DFT results

Compound; Space group; System; Method; Remark; Result; expt.
Ga2PSb; R3m; under an applied pressure of 8 GPa; r2SCAN; -; volume 22 Å³ per atom; -
SiGe; P3m1; under an applied pressure of 1 GPa; GFN1-xTB (tight binding); doubtful: the gap is so narrow that the bands may be crossed or inverted; calculated band gap 0.1 eV; Si0.5Ge0.5 (alloy, amorphous): optical gap 1.43 eV (film, hydrogenated a-Si,Ge:H, about 50 at.% Ge, magnetron sputtered, Tauc plot)
YScIn2N4; Pmmm; Pmm2 configuration, 62% heteroatomic pairs; LDA; -; calculated band gap 0.0 eV; -
Zn4S3Te; Cm; (001) plane strained biaxially by -3%, remaining dimensions unchanged; PBEsol; -; mean electron effective mass 0.17 electron masses; -
WMoTe4; -; freestanding sheet; r2SCAN; -; calculated smallest direct gap 1.117 eV; -
YScInN3; Cm; -; PBE; doubtful; hole mass (harmonic mean over directions) 0.403 m_e; -
TaSbO5; Pm; -; MACE-MPA-0 (machine-learned potential); doubtful; volume 14 Å³ per atom; -
Co5Pt3Ni2; P4/mmm; -; EAM (force field); -; lowest optical phonon at the zone centre (negative if imaginary) 47.39 cm⁻¹; -
RuCu; Pm-3m; -; LDA; doubtful; bulk modulus 270 GPa; -
rocksalt columbium carbide; Fm-3m; -; PBEsol; -; elastic constant C44 170.8 GPa; C44 150 GPa (rock salt, single crystal)
LiBiPb2O6; R3; -; AM05; -; calculated smallest direct gap 1.192 eV; -
AlRhCu2; P4/mmm; -; SevenNet-l3i5 (machine-learned potential); -; bulk modulus 156 GPa; -
CrP (chromium(III) phosphide); P6_3/mmc; -; PBEsol; -; volume 12 Å³ per atom; CrP (Pnma): volume 12.47 Å³/atom (diffraction)
RuNiSi4; R-3m; under an applied pressure of 5 GPa; PBEsol; -; volume 14 Å³ per atom; -
alpha-Zr; P63/mmc; +1.5% biaxial strain in the (10-10) plane; PBE; without LO-TO splitting; highest zone-center phonon frequency 138 cm⁻¹; -
Si2N2O (disilicon dinitride oxide); Cmc2_1; under an applied pressure of 16 GPa; LDA; -; lowest optical phonon at the zone centre (negative if imaginary) 215.4 cm⁻¹; -
CuGaCd; Pmmm; -; PBEsol; -; "density 7.675 g/cm³; mean distance to the nearest neighbour 2.562 Å; lattice constant a 2.787 Å; lattice constant b 4.151 Å; lattice constant c 4.594 Å; mean distance from the Cd site to its 4 nearest neighbours 2.687 Å"; -
Na3V6N11; P4bm; under an applied pressure of 12 GPa; PBEsol; -; calculated band gap 0.0 eV; -
PbHfO3 (lead hafnium oxide); P4mm; -; HSE06; -; calculated smallest direct gap 3.755 eV; PbHfO3 (perovskite, Pbam): band gap 3.4 eV (optical measurement)
Sc2MnSe4; Fd-3m; -; PBE; -; volume 25 Å³ per atom; -
Pb2ZrSnO6; I4mm; -; MS2; -; calculated band gap 2.4 eV; -
Pd3Ta; I4/mmm; at the lattice parameters of Pd3Cu; PBEsol; -; "elastic constant C13 278.6 GPa; elastic constant C33 477.4 GPa; elastic constant C44 178.7 GPa; Poisson's ratio (Hill average) 0.329; longitudinal speed of sound in a polycrystal 5.883 km/s; transverse speed of sound in a polycrystal 2.973 km/s"; -
TaNbRu6; P4/mmm; uniaxial [100] strain of +1.5%, laterally clamped; LDA; -; density of states within about 0.2 eV of the Fermi level 1.189 states/eV per atom; -
Au2SrSnO4; P-3m1; -; MACE-MPA-0 (machine-learned potential); without LO-TO splitting; highest zone-center phonon frequency 612 cm⁻¹; -